formula, symmetry, functional, result, expt.
Ba2MgTe3O12, R-3m, r2SCAN, theoretical direct band gap 2.83 eV; bandgap calculated with spin–orbit coupling (SOC) 2.49 eV, -
UOIBr, Pc, HSE06, theoretical direct band gap 1.83 eV, -
iridium(III) iodide, C2/m, r2SCAN+rVV10, theoretical direct band gap 1.45 eV; bandgap calculated with spin–orbit coupling (SOC) 1.35 eV, "band gap = 1.49 eV (powder, 295 K, diffuse reflectance)"
TcLiCsI6, P312, r2SCAN+rVV10, theoretical direct band gap 1.38 eV; bandgap calculated with spin–orbit coupling (SOC) 1.04 eV, -